DFT results

r²SCAN+rVV10 run on BaLaAgSe2S (space group Cmcm) finished: electron effective mass = 0.70 m_0
r²SCAN+U run on Sr2FeTiO6 (space group #123) finished: dNN(Fe–O) = 1.91 angstrom, dNN(Ti–O) = 1.95 angstrom, dNN(Sr–O) = 2.71 angstrom
r2SCAN run on TaVP4 (space group Cm) finished: absorptance averaged over the solar spectrum in the opaque limit = 52 %, visible light transmittance of a 10 nm film = 22 %, hyperbolic bandwidth = 0.00 eV, average interband ε₂ between 800 and 2500 nm = 16
r2SCAN run on V2Fe3Pt3 (space group #47) finished: magnitude of the spin contribution to the vanadium magnetic moment in the presence of SOC = 2.00 Bohr magnetons, magnitude of the spin contribution to the platinum magnetic moment in the presence of SOC = 0.11 Bohr magnetons, net spin moment with SOC = 3.82 μB per formula unit
r²SCAN+rVV10 run on K2MnTe2 (space group #72) finished: K 3p PDOS per atom integrated over occupied states = 6.0, normalized first moment of the occupied K 3p projected density of states about the VBM = -13.75 eV, Mn 3d PDOS per atom integrated over occupied states = 5.4, normalized first moment of the occupied Mn 3d projected density of states about the VBM = -2.54 eV, Te 5s PDOS per atom integrated over occupied states = 1.8, normalized first moment of the occupied Te 5s projected density of states about the VBM = -9.93 eV
r2SCAN run on BaMg6Sn4 (space group #187) finished: L* (CIELAB colour) = 82, CIE 1976 a* coordinate = -3, b* (CIELAB color) = -3, C* = 4
r2SCAN run on Ca2CoGa6 (space group #164) finished: Co 3d PDOS per atom integrated over occupied states = 7.9, occupied Co 3d band centre relative to EF = -1.68 eV, Ga 4s PDOS per atom integrated over occupied states = 1.2, occupied Ga 4s band centre relative to EF = -6.17 eV, Ga 4p PDOS per atom integrated over occupied states = 2.3, occupied Ga 4p band centre relative to EF = -3.23 eV
r²SCAN+rVV10 run on K2MgUS4 (space group #10) finished: U magnetic moment = 1.90 Bohr magnetons
HSE06 run on Cd2P3I (space group #15) finished: theoretical VBM–CBM gap = 1.79 eV; vs measured: band gap = 1.74 eV (powder)
r2SCAN run on La3Pd3Au2 (space group #189) finished: average QTAIM atomic volume of La = 21.6 Å³, average QTAIM atomic volume of Pd = 23.1 Å³, average QTAIM atomic volume of Au = 27.2 Å³
r²SCAN+rVV10 run on Ca2Co (space group #12) finished: net magnetization = 0.00 μ_B/atom
r2SCAN run on BaMg12 (space group I4/mmm) finished: orbital-resolved DOS at EF for Ba 5d (eV⁻¹ per Ba atom) = 1.10
r²SCAN+rVV10 run on Ag5Te3 (space group #140) finished: resistivity–mean free path product along the worst axis = 52.5 ×10⁻¹⁶ Ω m²
r2SCAN run on BaPdIn6 (space group P4/mmm) finished: orbital-resolved DOS at EF for Ba 5d (eV⁻¹ per Ba atom) = 0.34, orbital-resolved DOS at EF for Pd 4d (eV⁻¹ per Pd atom) = 0.14, orbital-resolved DOS at EF for In 5s (eV⁻¹ per In atom) = 0.055, orbital-resolved DOS at EF for In 5p (eV⁻¹ per In atom) = 0.25
r2SCAN run on Y3Mn3S8 (space group #166) finished: enthalpy of formation = -1.71 eV per atom
r²SCAN+rVV10 run on C10H9Cl2N3Zn (space group #2) finished: average QTAIM atomic volume of Zn = 11.8 Å³, average QTAIM atomic volume of C = 10.0 Å³, average QTAIM atomic volume of N = 13.2 Å³, average QTAIM atomic volume of H = 5.9 Å³, average QTAIM atomic volume of Cl = 33.1 Å³
r2SCAN run on Rb3Ac2PuO6 (space group #12) finished: volume per atom = 20.4 Å³ per atom
r2SCAN run on LaNi2Al (space group #194) finished: electric field gradient Vzz at La = -9.78 ×10²¹ V/m², asymmetry parameter of the electric field gradient at La = 0.00, La quadrupolar coupling constant CQ (absolute value) = 48.7 MHz, highest-frequency La NQR line = 10.4 MHz, electric field gradient Vzz at Ni = 5.92 ×10²¹ V/m², asymmetry parameter of the electric field gradient at Ni = 0.00
r²SCAN+rVV10 run on CsC2N2I3 (space group #59) finished: pressure coefficient of the band gap dE_g/dP = 13.5 meV/GPa, theoretical dE_g/d ln V = -0.14 eV, theoretical hydrostatic deformation potential of the lowest direct gap (dE/d ln V) = -0.88 eV, bulk modulus = 10.4 GPa
r2SCAN run on SrCu3Ge (space group #129) finished: electric field gradient Vzz at Sr = 0.46 ×10²¹ V/m², asymmetry parameter of the electric field gradient at Sr = 0.00, Sr quadrupolar coupling constant CQ (absolute value) = 3.36 MHz, highest-frequency Sr NQR line = 0.560 MHz, electric field gradient Vzz at Ge = 3.87 ×10²¹ V/m², asymmetry parameter of the electric field gradient at Ge = 0.00
r2SCAN run on SrPt3P (space group P4mm) finished: ħω_p = 4.76 eV, square root of the mean-square Fermi velocity = 4.98 ×10⁵ m/s, ρλ = 12.7 ×10⁻¹⁶ Ω m², minimum plasma frequency = 4.28 eV, max. plasma freq. = 5.60 eV, resistivity–mean free path product along the best axis = 10.3 ×10⁻¹⁶ Ω m²
r²SCAN+rVV10 run on LaCoIn2Te (space group #123) finished: In 5s PDOS per atom integrated over occupied states = 1.3, occupied In 5s band centre relative to EF = -5.00 eV, In 5p PDOS per atom integrated over occupied states = 1.8, Te 5s PDOS per atom integrated over occupied states = 1.7, occupied Te 5s band centre relative to EF = -11.17 eV, Te 5p PDOS per atom integrated over occupied states = 4.4
r2SCAN run on Mg4PtGa3 (space group #25) finished: optical reflectivity R at 450 nm = 66 %, optical reflectivity R at 550 nm = 73 %, optical reflectivity R at 633 nm = 72 %, optical reflectivity R at 650 nm = 71 %
r2SCAN run on Ca3Au2In (space group P4/mmm) finished: shear modulus = 25.2 GPa, modulus of elasticity in tension = 64.6 GPa, Poisson's ratio = 0.28, density = 6.95 g/cc, bulk modulus = 48.6 GPa, A^U = 0.34
HSE06 run on K2Ca2(CO3)3 (space group #146) finished: theoretical minimum vertical gap between the valence and conduction bands = 6.72 eV, theoretical band-gap energy (incl. SOC) = 6.72 eV
r²SCAN shifted to the HSE06 gap run on Na2MgAlF7 weberite finished: long-wavelength index of refraction = 1.35, optical dielectric constant = 1.81, index of refraction at 589 nm = 1.35, long-wavelength Δn = 0.001, birefringence (λ = 589 nm) = 0.001, Abbe coefficient = 130; vs measured: refractive index = 1.348 (weberite, at 589 nm, middle principal value)
r2SCAN run on Ti4NbNi (space group #123) finished: Ni quadrupolar coupling constant CQ (absolute value) = 4.48 MHz, highest-frequency Ni NQR line = 2.24 MHz
r2SCAN run on PrPdP (space group P63/mmc) finished: B0 = 115 GPa
r²SCAN+rVV10 run on CoGeTe3 (space group #148) finished: Co 3d PDOS per atom integrated over occupied states = 7.9, normalized first moment of the occupied Co 3d projected density of states about the VBM = -1.66 eV, Ge 4s PDOS per atom integrated over occupied states = 1.4, normalized first moment of the occupied Ge 4s projected density of states about the VBM = -9.15 eV, Ge 4p PDOS per atom integrated over occupied states = 2.6, Te 5s PDOS per atom integrated over occupied states = 1.8
r2SCAN run on K2MoO2(P2O7) (space group C2/c) finished: K 3p PDOS per atom integrated over occupied states = 6.0, normalized first moment of the occupied K 3p projected density of states about the VBM = -10.64 eV, Mo 4d PDOS per atom integrated over occupied states = 3.4, normalized first moment of the occupied Mo 4d projected density of states about the VBM = -3.93 eV, P 3p PDOS per atom integrated over occupied states = 1.1, normalized first moment of the occupied P 3p projected density of states about the VBM = -4.93 eV
HSE06 run on LiBaNpSe3 (space group Cmcm) finished: theoretical minimum vertical gap between the valence and conduction bands = 1.42 eV
r2SCAN run on Sc2CSb (space group #194) finished: density of electronic states at εF = 0.27 per eV per atom